Simulation summary

We ran PBE on Co3PdGeSi3 (R3, No. 146) and found that its atomic volume is 12.1 Å³/atom.
When calcium copper oxychloride (I4/mmm, No. 139) ((001) plane strained biaxially by -1%) is calculated with LDA, the atomic volume is 14.7 Å³/atom. When unstrained Ca2CuO2Cl2 (I4/mmm) is measured, the volume is 15.99 Å³/atom (diffraction).
We ran PBE+D3(BJ) on TaMoAs2I2 (Cm, No. 8) (-1% [010] uniaxial strain) and found that its atomic volume is 22.2 Å³/atom.
When CsLaNb2O7 (P4/mmm, No. 123) is calculated with PBEsol, the atomic volume is 15.4 Å³/atom. Measurements on it find a volume of 15.49 Å³/atom (296 K, diffraction).
When B7N6Sb (I-4m2, No. 119) is calculated with GFN1-xTB (tight binding), the atomic volume is 7.4 Å³/atom.
When Re3P (I-42m) is calculated with PBEsol, the atomic volume is 13.8 Å³/atom.
When magnesium sulfide (P6_3mc, No. 186) (P63mc symmetry prior to optimization) is calculated with PBEsol, the atomic volume is 22.6 Å³/atom. Measurements on MgS (Fm-3m) find a volume of 17.61 Å³/atom (diffraction).
We ran MACE-MPA-0 (machine-learned potential) on HfOs2 Laves phase (-0.75% [11-20] uniaxial strain) and found that its atomic volume is 16.8 Å³/atom.
When hcp La (P63/mmc) is calculated with PET-OMat-S (machine-learned potential), the atomic volume is 37.6 Å³/atom. Measurements on La (Fm-3m) find a volume of 37.30 Å³/atom (diffraction).
We ran PBEsol on TaZn2 (Fd-3m) and found that its atomic volume is 14.4 Å³/atom.
When Si2CO2 (I-4m2, No. 119) is calculated with LDA+U, the atomic volume is 10.2 Å³/atom.
When GeBi2Sb2Te7 (P-3m1) (-1.5% uniaxial strain along [11-20]) is calculated with rev-vdW-DF2, the atomic volume is 32.2 Å³/atom.